DFT results

Within revPBE, rhombohedral InAlO$_3$ (R3c, rhombohedral) is found to have a calculated smallest direct gap of 2.553 eV. HfZrN2 (P3m1) was studied in AM05, where its calculated band gap equals 0.00 eV. Within PET-MAD-S 1.6 (machine-learned potential), rhombohedral SiGe (R$\bar{3}$m, rhombohedral) is found to have a stiffness matrix element C44 of 42.42 GPa. Within r²SCAN, cubic AuAl$_5$S$_8$ (F$\bar{4}$3m, cubic) is found to have a cell volume per atom of 18.3 Å^3/atom. HfO2 (Pa-3) was studied in MACE-MPA-0 (machine-learned potential), where its cell volume per atom equals 11.5 Å^3/atom. As measured, HfO2 (P21/c) has a volume of 11.53 Å³/atom (diffraction). tetragonal Sc$_3$InN$_4$ (P4/mmm, tetragonal) (+1% uniaxial strain along [100]) was studied in PBEsol, where its cell volume per atom equals 11.6 Å^3/atom. Within PET-MAD-S 1.6 (machine-learned potential), Ge4S3Se (R-3m) is found to have a polycrystalline shear modulus in the Voigt-Reuss-Hill approximation of 36.18 GPa, an isotropic Young's modulus in the Voigt–Reuss–Hill (VRH) scheme of 89.56 GPa, a stiffness matrix element C11 of 102.6 GPa, a stiffness matrix element C12 of 26.16 GPa, a stiffness matrix element C13 of 41.82 GPa and a stiffness matrix element C33 of 87.18 GPa. Within PBE, hexagonal HfTaFe$_4$ (P6$_3$mc, hexagonal) (+0.75% biaxial strain in the (0001) plane) is found to have a cell volume per atom of 13.7 Å^3/atom. Within SevenNet-0 (machine-learned potential), simple cubic antimony is found to have a longitudinal sound speed in the polycrystalline material of 3.387 km/s, a transverse sound velocity v$_t$ of the polycrystalline aggregate of 1.882 km/s and a Debye temperature (elastic) of 200.9 K. In the lab, Sb (R-3m) shows a longitudinal speed of sound of 3.14 km/s (298 K) and a transverse speed of sound of 1800 m/s (295 K). In the lab, Sb (rhombohedral, R-3m) shows a Debye temperature of 211 K (0 K). A sheet of AlBSb2 was studied in PBE+D3 (remark: without LO-TO splitting), where its highest optical phonon frequency at Γ equals 659 cm-1. hexagonal LaYH$_6$O$_6$ (P$\bar{6}$, hexagonal) (+2.4% biaxial strain in the (0001) plane) was studied in HSE06@PBE, where its calculated band gap equals 5.46 eV. Within PBEsol, tetragonal Sr$_2$SnPbO$_6$ (I4/m, tetragonal) is found to have a formation energy per atom of -2.06 eV/atom. tetragonal GeSnO$_2$ (P4mm, tetragonal) (on the lattice of CdSnO2) was studied in rev-vdW-DF2, where its electron effective mass equals 0.50 m_0. Within r²SCAN, orthorhombic Na$_4$TlMnO$_4$ (Pmn2$_1$, orthorhombic) is found to have a magnetization M of 0.40 μB/atom. Within WC, tetragonal LuRh$_2$As$_2$ (P4/nmm, tetragonal) is found to have a N(E) within ~0.2 eV of E$_F$ of 0.498 states/eV per atom. orthorhombic Ba$_2$SrTi$_3$O$_9$ (Cmmm, orthorhombic) (+2% biaxial strain in the (001) plane) was studied in rigid-ion Morse (force field), where its cell volume per atom equals 12.8 Å^3/atom. Within GFN1-xTB (tight binding), ZB indium phosphide (+2% uniaxial strain along [111]) is found to have a wavenumber of the lowest-lying optical phonon at the Brillouin zone centre (negative if imaginary) of 324.4 cm-1. Within MACE-MPA-0 (machine-learned potential), cubic SiSn (Fm$\bar{3}$m, cubic) (+1.5% biaxial strain in the (001) plane) is found to have a total energy per atom referenced to zero strain of 4.428 meV/atom and an average in-plane stress (tensile positive) of 2.023 GPa. W2Ni2CS (Pmn21) was studied in PBE, where its calculated density equals 12.07 g/cm³, its average nearest-neighbor distance equals 2.030 Å, its a-axis lattice constant equals 4.016 Å, its b equals 5.150 Å, its unit cell dimension c equals 7.042 Å and its average Ni-site bond length (2 nearest neighbors) equals 2.034 Å. orthorhombic BAl$_3$Sb$_4$ (Pmm2, orthorhombic) was studied in r²SCAN, where its N(E) within ~0.2 eV of E$_F$ equals 0.299 states/eV per atom. Mn4SeTe3 (P4mm) was studied in PBE+D3(BJ) (remark: not the ground state), where its calculated density equals 6.968 g/cm³, its average nearest-neighbor distance equals 2.487 Å, its a-axis lattice constant equals 3.642 Å, its unit cell dimension c equals 12.24 Å and its average Mn-site bond length (8 nearest neighbors) equals 2.541 Å. PtNiSi2 (Pmn21) (+2.25% uniaxial strain along [010]) was studied in PBE, where its d$_{max}$ from Ni to its first coordination shell equals 2.876 Å and its average transverse strain equals -0.798 %. Within PET-OMAD-S (machine-learned potential), orthorhombic ZrNb$_2$ (Fmmm, orthorhombic) is found to have a cell volume per atom of 18.9 Å^3/atom. Within PBEsol, monoclinic BaCaSb$_4$ (Pm, monoclinic) (-3% biaxial strain in the (100) plane) is found to have a cell volume per atom of 29.9 Å^3/atom. tetragonal GeWO$_5$ (I4mm, tetragonal) was studied in MACE-MPA-0 (machine-learned potential), where its cell volume per atom equals 16.7 Å^3/atom. Within PBEsol, rhombohedral La$_2$ScAlO$_6$ (R$\bar{3}$, rhombohedral) (on the lattice of Y2ScAlO6) (remark: without LO-TO splitting) is found to have a highest optical phonon frequency at Γ of 785 cm-1. tetragonal Pb$_2$HfTaO$_6$ (P4/mmm, tetragonal) was studied in LDA, where its N(E) within ~0.2 eV of E$_F$ equals 0.351 states/eV per atom. Within PBEsol, tetragonal Sr$_2$ZrTiO$_6$ (I4/m, tetragonal) (+1.8% shear strain between [100] and [001]) is found to have an electron effective mass of 0.72 m_0. tetragonal HfTiN$_2$ (P4/mmm, tetragonal) (+1% biaxial strain in the (100) plane, other dimensions held) was studied in WC, where its calculated band gap equals 0.00 eV. Within PBE, trigonal HfZr$_3$Mo$_2$N$_6$ (P$\bar{3}$m1, trigonal) is found to have a N(E) within ~0.4 eV of E$_F$ of 0.436 states/eV per atom. Within PBE, Sr2HfZrO6 (I4/m) (-1.5% biaxial strain in the (001) plane) is found to have a strain component in the direction normal to (001) of 0.821 %. Within PW91, ScInO3 (P63/mmc) (+3% biaxial strain in the (10-10) plane) is found to have a calculated band gap of 2.33 eV.